Calculated properties

Q: What does PBE+rVV10L give for trigonal AuNiSn$_2$ (P-3m1, No. 164)?
A: The density of states N(E) averaged over approximately E$_F$ ± 0.2 eV is 0.464 states/eV per atom and the average Fermi velocity is 7.208 10⁵ m/s.

Q: What does PBE give for cubic FeO (F-43m, No. 216) (on the lattice of FeN)?
A: The density of states N(E) averaged over approximately E$_F$ ± 0.2 eV is 1.054 states/eV per atom, the average Fermi velocity is 2.370 10⁵ m/s and the maximum local spin moment is 3.303 μ_B.
In the lab, FeO (Fm-3m) shows an ordered moment of 4.03 μB (for Fe, for the composition Fe₀.₉₉O, at 8 K, by neutron diffraction, on a powder).

Q: What does SCAN give for LaSbFe2O6 (R32)?
A: The density of states N(E) averaged over approximately E$_F$ ± 0.2 eV is 0.334 states/eV per atom, the spin polarisation in the vicinity of the Fermi level is -34.28 % and the maximum local spin moment is 3.832 μ_B.

Q: What does PBE give for Zr3CN2 (P-3m1) (+1.5% biaxial strain in the (11-20) plane)?
A: The density of states N(E) averaged over approximately E$_F$ ± 0.2 eV is 0.316 states/eV per atom.

Q: What does PBEsol give for orthorhombic TaW (Cmmm, No. 65)?
A: The density of states N(E) averaged over approximately E$_F$ ± 0.2 eV is 0.720 states/eV per atom and the average Fermi velocity is 6.592 10⁵ m/s.

Task: estimate the AM05 result for monoclinic Zr$_2$CN (C2/m, No. 12) (+2.4% biaxial strain in the (001) plane).
Answer: density of states N(E) averaged over approximately E$_F$ ± 0.2 eV 0.267 states/eV per atom, strain energy 23.42 meV per atom and average in-plane stress (σ$_{xx}$ + σ$_{yy}$)/2 (tensile > 0) 12.14 GPa

Task: estimate the r²SCAN result for a two-dimensional structure of CuSnO$_2$ (+2% uniaxial strain along a shortest lattice vector) (remark: doubtful).
Answer: density of states N(E) averaged over approximately E$_F$ ± 0.2 eV 0.212 states/eV per atom

Task: estimate the r²SCAN result for fcc In.
Answer: density of states N(E) averaged over approximately E$_F$ ± 0.2 eV 0.449 states/eV per atom, average Fermi velocity 14.98 10⁵ m/s, elastic stiffness constant C$_{11}$ 41.67 GPa, elastic stiffness constant C$_{12}$ 42.13 GPa and elastic stiffness constant C$_{44}$ 7.05 GPa

Task: estimate the BLYP result for FeCoPdAu (Pmmm).
Answer: density of states N(E) averaged over approximately E$_F$ ± 0.2 eV 0.872 states/eV per atom, average Fermi velocity 3.142 10⁵ m/s, spin polarisation in the vicinity of the Fermi level -69.75 % and maximum local spin moment 2.952 μ_B

Q: What does r²SCAN give for rhombohedral CrNbN$_2$ (R-3m, No. 166)?
A: The density of states N(E) averaged over approximately E$_F$ ± 0.2 eV is 0.451 states/eV per atom, the average Fermi velocity is 4.755 10⁵ m/s, the spin polarisation in the vicinity of the Fermi level is 25.63 % and the maximum local spin moment is 2.423 μ_B.

Task: estimate the PBE result for rock-salt CdTe (Fm-3m, No. 225).
Answer: density of states N(E) averaged over approximately E$_F$ ± 0.2 eV 0.444 states/eV per atom, average Fermi velocity 5.293 10⁵ m/s, Hill shear modulus 18.43 GPa, Hill Young's modulus E$_H$ 48.87 GPa, elastic stiffness constant C$_{11}$ 82.18 GPa and elastic stiffness constant C$_{12}$ 29.14 GPa
In the lab, CdTe (F-43m) shows a shear modulus of 14.2 GPa and a Young's modulus of 38.1 GPa (literature aggregate value).

Task: estimate the PBEsol result for a sheet of NbWS2Se2 (-0.75% biaxial strain in its plane).
Answer: density of states N(E) averaged over approximately E$_F$ ± 0.2 eV 0.666 states/eV per atom, strain energy 2.011 meV per atom and mean in-plane 2D stress (positive = tensile) -1.077 N/m

Task: estimate the LDA result for tetragonal Ru$_2$PtNi (P4/mmm, No. 123).
Answer: density of states N(E) averaged over approximately E$_F$ ± 0.2 eV 1.633 states/eV per atom and average Fermi velocity 3.038 10⁵ m/s

Task: estimate the SCAN result for hexagonal CoPd$_3$ (P6$_3$/mmc, No. 194) (on the lattice of CoNi3).
Answer: density of states N(E) averaged over approximately E$_F$ ± 0.2 eV 0.847 states/eV per atom, spin polarisation in the vicinity of the Fermi level -71.84 % and maximum local spin moment 2.024 μ_B
When unstrained CoPd3 (phase not stated) is measured, the ordered moment is 2 μB (for Co, neutron diffraction).

Task: estimate the LAK result for hexagonal CaCdPb (P-62m, No. 189) (+1% uniaxial strain along [1-100]).
Answer: density of states N(E) averaged over approximately E$_F$ ± 0.2 eV 0.143 states/eV per atom

Q: What does PBEsol give for trigonal Ho$_2$O$_2$Te (P-3m1, No. 164) (on the lattice of Ho2O2Se) (remark: doubtful)?
A: The density of states N(E) averaged over approximately E$_F$ ± 0.2 eV is 1.031 states/eV per atom and the spin polarisation in the vicinity of the Fermi level is -89.97 %.